Computed values

Crystal  Space group  System  Theory  Remark  Maximum zone-center phonon frequency (no LO-TO splitting) [1/cm]  lab value
In2GaAlP4  Cm, #8  -  r2SCAN  without LO-TO splitting  425  -
InAlGa2TeSe3  Cm  +1.6% biaxial strain in the (100) plane  HSE06+D3(BJ)  without LO-TO splitting  384  -
Heusler Co2MnGa  Fm-3m, #225  uniaxial [110] strain of +1.6%  r2SCAN  without LO-TO splitting  280  Co2MnGa (Fm-3m): highest zone-centre phonon = 260 cm⁻¹ (film, room-temperature infrared reflectance and transmittance)
Cs2KIrO6  Fm-3m, #225  -  PBEsol  without LO-TO splitting  777  -
Mg2Zn2Se3Te  C2, #5  constrained to the Cd2Zn2Se3Te lattice  PBEsol  without LO-TO splitting  274  -
AlB2-type yttrium disilicide  -  [1-100] axis strained by +3.6%, remaining dimensions unchanged  HISS  without LO-TO splitting  414  -
NaLiZrSe3  C2/m, #12  -0.8% (001) biaxial strain  PET-MAD-S 1.6 (machine-learned potential)  without LO-TO splitting  287  -
AgAlSe2O8  C2/m, #12  -  PET-MAD-S 1.6 (machine-learned potential)  without LO-TO splitting  966  -
Al4NP2Sb  P-4m2, #115  -0.8% (110) biaxial strain  HSE06  without LO-TO splitting  506  -
GaB3N3As  P3m1  -  PET-OMAD-S (machine-learned potential)  without LO-TO splitting  1083  -
Ca2O5I  C2, #5  -  r2SCAN  without LO-TO splitting  671  -
tetragonal hafnium dioxide  -  under 5 GPa pressure  PET-OMAD-S (machine-learned potential)  without LO-TO splitting  669  HfO2 (P21/c) at ambient pressure: highest zone-centre phonon = 773 cm⁻¹ (Raman scattering)